Computed values

FeNi (#166), +1% axial strain in the [0001] direction / GGA-PBEsol / unit-cell edge length a 2.467 Å / c 12.33 Å / density 8.777 g/cc / mean nearest-neighbour distance 2.467 Å / minimum first-shell distance around Fe 2.467 Å / longest Fe bond length in the first coordination shell 2.500 Å; vs measured: unstrained FeNi (tetrataenite, P4/mmm): density 8.28 g/cm³
GaInAl2O6 (#146), +0.8% axial strain in the [11-20] direction / GGA-PBEsol / unit-cell edge length a 5.021 Å / c 13.32 Å / density 5.701 g/cc / mean nearest-neighbour distance 1.912 Å / minimum first-shell distance around In 2.073 Å / longest In bond length in the first coordination shell 2.298 Å
Ni3Ag3Sn2 (P4mm), at 2 GPa / GGA-PBEsol / unit-cell edge length a 3.996 Å / c 7.517 Å / density 10.20 g/cc / mean nearest-neighbour distance 2.636 Å / minimum first-shell distance around Ni 2.534 Å / longest Ni bond length in the first coordination shell 3.202 Å
Al2PAs (#160), +2% isotropic strain within the (0001) plane / GGA-PBEsol / unit-cell edge length a 4.020 Å / c 19.11 Å / density 2.977 g/cc / mean nearest-neighbour distance 2.409 Å / minimum first-shell distance around Al 2.373 Å / longest Al bond length in the first coordination shell 2.462 Å
Sn2GeSi (#12), +3% isotropic strain within the (100) plane / GGA-PBE / unit-cell edge length a 14.04 Å / b lattice parameter 4.442 Å / c 7.826 Å / density 4.677 g/cc / mean nearest-neighbour distance 2.584 Å / minimum first-shell distance around Sn 2.696 Å
InScN2 (#123), +2.4% axial strain in the [110] direction / GGA-PBE / unit-cell edge length a 3.277 Å / c 4.613 Å / density 6.299 g/cc / mean nearest-neighbour distance 2.282 Å / minimum first-shell distance around N 2.282 Å / longest N bond length in the first coordination shell 2.351 Å
AlCuAgPt (#47), +2% isotropic strain within the (001) plane / GGA-PBEsol / unit-cell edge length a 3.650 Å / b lattice parameter 3.948 Å / c 3.994 Å / density 11.35 g/cc / mean nearest-neighbour distance 2.688 Å / minimum first-shell distance around Ag 2.688 Å
Cd5Se2Te3 (R3m) / GGA-PBE / unit-cell edge length a 4.566 Å / c 55.85 Å / density 5.447 g/cc / mean nearest-neighbour distance 2.757 Å
Fe5Pt3Ni2 (P4/mmm), at 10 GPa / GGA-PBEsol / unit-cell edge length a 2.591 Å / c 17.76 Å / density 13.68 g/cc / mean nearest-neighbour distance 2.505 Å / minimum first-shell distance around Fe 2.448 Å / longest Fe bond length in the first coordination shell 2.623 Å
Zn2CdMgTe4 (#8), +1.5% isotropic strain within the (001) plane / GGA-PBE / unit-cell edge length a 15.13 Å / b lattice parameter 4.562 Å / c 7.743 Å / density 4.919 g/cc / mean nearest-neighbour distance 2.729 Å / minimum first-shell distance around Te 2.686 Å
hexagonal indium mononitride / GGA-PBE / unit-cell edge length a 3.583 Å / c 5.791 Å / density 6.646 g/cc / mean nearest-neighbour distance 2.184 Å; vs measured: a = 3.533, c = 5.693 Å (hexagonal), density 6.81 g/cm³ (298 K)
ZnCdO2 (#156) / GGA-PBE / unit-cell edge length a 3.430 Å / c 5.678 Å / density 6.021 g/cc / mean nearest-neighbour distance 2.044 Å / minimum first-shell distance around Zn 1.967 Å / longest Zn bond length in the first coordination shell 2.064 Å
lead(II) zirconate (#38), -1.2% isotropic strain within the (001) plane / GGA-PBE / unit-cell edge length a 4.113 Å / b lattice parameter 5.853 Å / c 6.151 Å / density 7.769 g/cc / mean nearest-neighbour distance 2.103 Å / minimum first-shell distance around Zr 2.018 Å; vs measured: PbZrO3 (Amm2): a = 4.134, b = 5.89, c = 5.897 Å (diffraction, on the paper's own axes); unstrained PbZrO3 (Pbam): density 8.3 g/cm³
GeSiC2 (#160), pressure: 2 GPa / PBE+D3(BJ) / unit-cell edge length a 3.139 Å / c 16.42 Å / density 4.434 g/cc / mean nearest-neighbour distance 1.894 Å / minimum first-shell distance around Si 1.859 Å / longest Si bond length in the first coordination shell 1.859 Å
Mg3S2Se (P-3m1), -1% biaxial strain in the (11-20) plane / LDA / unit-cell edge length a 3.670 Å / c 8.955 Å / density 3.407 g/cc / mean nearest-neighbour distance 2.572 Å / minimum first-shell distance around Se 2.635 Å / longest Se bond length in the first coordination shell 2.652 Å
aluminum orthotantalate (#115) / GGA-PBEsol / unit-cell edge length a 3.386 Å / c 5.108 Å / density 7.710 g/cc / mean nearest-neighbour distance 1.910 Å / d_min(Al–any atom) 1.910 Å; vs measured: AlTaO4 (alumotantite, Pbcn): density 7.47 g/cm³
α-manganese monotelluride (#194), -2% isotropic strain within the (0001) plane / GGA-PBE (remark: doubtful) / unit-cell edge length a 4.036 Å / c 6.603 Å / mean nearest-neighbour distance 2.856 Å / minimum first-shell distance around Te 2.856 Å / longest Te bond length in the first coordination shell 2.856 Å; vs measured: unstrained MnTe (hexagonal alpha (NiAs type), P63/mmc): a = 4.148 Å (powder XRD refinement)
SnSi2O6 (#5), -1.2% isotropic strain within the (010) plane / GGA-PBE / unit-cell edge length a 9.243 Å / b lattice parameter 4.980 Å / c 5.692 Å / density 3.433 g/cc / mean nearest-neighbour distance 1.675 Å / minimum first-shell distance around Si 1.636 Å
TaCuS3 (#62) / GGA-PBEsol / unit-cell edge length a 9.380 Å / b lattice parameter 3.469 Å / c 11.68 Å / density 5.953 g/cc / mean nearest-neighbour distance 2.265 Å / minimum first-shell distance around S 2.252 Å; vs measured: a = 9.49, b = 3.53, c = 11.82 Å (diffraction, on the paper's own axes)
AlBN2 (#187) / PBE+D3(BJ) / unit-cell edge length a 2.868 Å / density 2.246 g/cc / mean nearest-neighbour distance 1.656 Å / minimum first-shell distance around N 1.656 Å / longest N bond length in the first coordination shell 1.656 Å
W3O5Se4 (#38) / rev-vdW-DF2 / unit-cell edge length a 3.767 Å / b lattice parameter 7.576 Å / c 18.82 Å / density 5.858 g/cc / mean nearest-neighbour distance 2.030 Å
Al8Co3DyEr2 (#71) / GGA-PBE / unit-cell edge length a 4.172 Å / b lattice parameter 9.703 Å / c 12.12 Å
MoV2TiN4 (#156), P3m1 chemical order, 9% hetero-pairs / GGA-PBEsol / unit-cell edge length a 2.784 Å / c 10.75 Å / density 6.941 g/cc / mean nearest-neighbour distance 2.083 Å
NbTaHf2C4 (#10) / GGA-PBE / unit-cell edge length a 5.575 Å / b lattice parameter 3.218 Å / c 5.593 Å / density 11.91 g/cc / mean nearest-neighbour distance 2.264 Å